Computed values

crystal; symmetry; system; functional; remark; result; lab value
RbCrSe2; R3m; -; PET-OMat-S (machine-learned potential); -; "GH 25.12 GPa; E_VRH 62.94 GPa; Poisson's ratio (Hill) 0.253; polycrystalline longitudinal elastic wave velocity vl 3.961 km s⁻¹; transverse acoustic velocity vT in polycrystalline form 2.278 km s⁻¹; θD from the mean sound velocity 256.5 K"; -
MgZr2As2; P4/mbm; Ti substituting for Zr, 1 in 12; r2SCAN meta-GGA; -; D(E) averaged from about 0.4 eV below to about 0.4 eV above EF 0.467 states/eV per atom; -
CaPd2Sn; Pna21; (100) surface, 11.2 Å film; DFT-LDA; -; electron work function 3.2 eV; -
rhombohedral RhBiS2; R-3m, no. 166; Mn replacing Rh, x_Mn = 25%; optB86b-vdW; doubtful; total spin magnetic moment of the cell 3.639 Bohr magnetons; -
tetragonal CoPt4Pd; P4/mmm, no. 123; -; r2SCAN meta-GGA; -; "lattice parameter a 2.737 Å; unit cell dimension c 11.71 Å; volumetric mass density 17.90 g/cm^3; average nearest-neighbor distance ⟨dNN⟩ 2.683 Å; shortest interatomic distance 2.630 Å"; -
monoclinic Fe2Pd3Ni; C2/m, no. 12; -; PET-OMat-S (machine-learned potential); -; lowest zone-centre optic mode frequency (negative when imaginary) 121.2 cm-1; -
cubic TiNi5; F-43m, no. 216; -; r2SCAN meta-GGA; -; "volumetric mass density 8.281 g/cm^3; average nearest-neighbor distance ⟨dNN⟩ 2.420 Å; lattice parameter a 6.493 Å; average distance d_avg from Ni to the 6 nearest atoms 2.375 Å"; -
monoclinic ordered Sn0.6Ge0.4; Cm, no. 8; Sb replacing Sn (site 6 of 6), 1 out of 18; vdW-DF3-opt1; -; D(E) averaged from about 0.4 eV below to about 0.4 eV above EF 0.452 states/eV per atom; -
trigonal MnS2; P-3m1, no. 164; nanosheet, 1L; r²SCAN+rVV10; -; calculated electronic band gap 0.6 eV; bulk MnS2 (Pa-3): band gap = 2.0 eV (approximate value quoted from Zhou et al.)
double perovskite Sr2CoWO6; I4/m, no. 87; (100)-oriented surface, 11.0-Å-thick slab; HSE06 hybrid DFT; "not the ground state; doubtful: this k-mesh is coarse for a metal"; ionization potential 5.6 eV; -
orthorhombic Mg3SSe2; Immm, no. 71; (010)-oriented surface, 10.7-Å-thick slab; r2SCAN meta-GGA; -; ionization potential 5.4 eV; -
triclinic ordered Cu2GeSe2.5S0.5; P1, no. 1; -; r2SCAN meta-GGA; -; alloy formation enthalpy from the Cc parent compounds Cu2GeSe3 and Cu2GeS3 11.34 meV/atom; -
tetragonal Ti2WB2; P4/mbm, no. 127; -; TM; doubtful: it includes the strain energy of another functional's geometry; formation energy per atom -0.7 eV per atom; -
monoclinic ordered Cs0.4Li0.6Br; C2/m, no. 12; (010)-oriented surface, 4.3-Å-thick slab; MACE-MPA-0 (machine-learned potential); -; γ_surf 0.1 J/m²; -
tetragonal SrRuIrSi2; I-4m2, no. 119; -; MACE-MPA-0 (machine-learned potential); -; compression modulus 89 GPa; -
monoclinic ordered SnS0.75Se0.75Te0.5; Pm, no. 6; -; SOGGA11; -; D(E) averaged from about 0.4 eV below to about 0.4 eV above EF 0.178 states/eV per atom; -
monoclinic ordered Ta0.5Nb0.5P; C2, no. 5; neutral Ta vacancy (site 2 of 2), vs. pure elements, 36 atoms/cell; r2SCAN meta-GGA; doubtful; ΔEf 4.6 eV; -
tetragonal Ag2SiAs2; I-42d, no. 122; (110)-oriented surface, 9.6-Å-thick slab; DFT (PBEsol); -; calculated direct band gap 1.038 eV; -
CaTi2O4; Cmcm; -; MGGAC; -; D(E) averaged from about 0.4 eV below to about 0.4 eV above EF 0.408 states/eV per atom; -
monoclinic In2AlAsSb2; Pm, no. 6; neutral In vacancy (site 2 of 4), vs. pure elements, 24 atoms/cell; PET-MAD-S 1.6 (machine-learned potential); -; ΔEf 2.6 eV; -
tetragonal La2Ni3AgSi4; P-4m2, no. 115; neutral Ag on the La site, 30-atom supercell; DFT-LDA; -; D(E) averaged from about 0.4 eV below to about 0.4 eV above EF 0.521 states/eV per atom; -
hexagonal Pd6SiSb2; P-62m, no. 189; (10-10)-oriented surface, 18.1-Å-thick slab; HSE06 hybrid DFT; -; calculated electronic band gap 0.0 eV; -
rhombohedral SrCa2TeO6; R-3, no. 148; -; HSE06 hybrid DFT; -; "calculated largest Eg near the Fermi energy 5.215 eV; calculated E_LUMO − E_HOMO 5.215 eV"; -
orthorhombic Np; -; (001)-oriented surface, 3.5-Å-thick slab; LDA+SOC; -; γ_surf 3.0 J/m²; -